{"compound": "FO15V8", "space_group": "Pmm2", "method": "r²SCAN+U", "atomic volume [Å3/atom]": 10.0}
{"compound": "ScGeTe3", "space_group": "P21/m", "method": "r²SCAN+D4", "atomic volume [Å3/atom]": 29.9}
{"compound": "Ca2Cl2O", "space_group": "P21/c", "method": "DFT-r2SCAN", "atomic volume [Å3/atom]": 22.2}
{"compound": "Mo3V2", "space_group": "R-3m", "method": "DFT-r2SCAN", "atomic volume [Å3/atom]": 14.6}
{"compound": "O2W", "space_group": "Fm-3m", "method": "r²SCAN+U", "atomic volume [Å3/atom]": 10.1, "observed": "O2W (P21/c): volume 11.09 Å³/atom (diffraction)"}
{"compound": "CoMn7", "space_group": "Im-3m", "method": "DFT-r2SCAN", "atomic volume [Å3/atom]": 13.9}
{"compound": "AlCaN3Ti", "space_group": "Cc", "method": "DFT-HSE06", "atomic volume [Å3/atom]": 13.0}
{"compound": "Fe2O4Sr", "space_group": "P21", "method": "r²SCAN+U", "atomic volume [Å3/atom]": 14.9, "observed": "Fe2O4Sr (P21/c): volume 14.32 Å³/atom (diffraction)"}
{"compound": "Al2C2Sr", "space_group": "P-3m1", "method": "DFT-r2SCAN", "atomic volume [Å3/atom]": 14.1}
{"compound": "AgGa3", "space_group": "P4/mmm", "method": "r²SCAN+rVV10", "atomic volume [Å3/atom]": 17.0}
{"compound": "Cu3Mg4Hg4Ga3Te14", "space_group": "C222", "method": "DFT-r2SCAN", "atomic volume [Å3/atom]": 31.4}
{"compound": "Ruddlesden-Popper O4Sr2Ti", "space_group": "I4/mmm", "method": "DFT-HSE06", "atomic volume [Å3/atom]": 13.5, "observed": "volume 13.58 Å³/atom (diffraction)"}
{"compound": "AgCuO2", "space_group": "P21/c", "method": "DFT-r2SCAN", "atomic volume [Å3/atom]": 11.6, "observed": "volume 11.88 Å³/atom (diffraction)"}
{"compound": "BeH2", "space_group": "Cmce", "method": "DFT-r2SCAN", "atomic volume [Å3/atom]": 9.8, "observed": "BeH2 (Ibam): volume 8.09 Å³/atom (diffraction)"}
{"compound": "Bi2Ca2Cd", "space_group": "Cmc21", "method": "r²SCAN+rVV10", "atomic volume [Å3/atom]": 30.7}
{"compound": "Li3Mn3Sb2", "space_group": "Cm", "method": "DFT-r2SCAN", "atomic volume [Å3/atom]": 17.0}
{"compound": "BaGaMgNaS2Se2", "space_group": "P-4", "method": "DFT-r2SCAN", "atomic volume [Å3/atom]": 25.9}
{"compound": "Bi2CdPt2Th", "space_group": "I-42d", "method": "r²SCAN+rVV10", "atomic volume [Å3/atom]": 25.4}
{"compound": "BaO5PdSm2", "space_group": "P4/mbm", "method": "DFT-r2SCAN", "atomic volume [Å3/atom]": 14.6, "observed": "volume 14.52 Å³/atom (diffraction)"}
{"compound": "CaAs2O6", "space_group": "Pnma", "method": "DFT-r2SCAN", "atomic volume [Å3/atom]": 10.3}
{"compound": "Cu12Ti5O16", "space_group": "I23", "method": "DFT-r2SCAN", "atomic volume [Å3/atom]": 18.1}
{"compound": "ReSeTe", "space_group": "F-43m", "method": "r²SCAN+rVV10", "atomic volume [Å3/atom]": 22.4}
{"compound": "N2Nd3O", "space_group": "Immm", "method": "DFT-r2SCAN", "atomic volume [Å3/atom]": 16.7}
{"compound": "Ag2I4Zn", "space_group": "Fd-3m", "method": "r²SCAN+rVV10", "atomic volume [Å3/atom]": 31.7}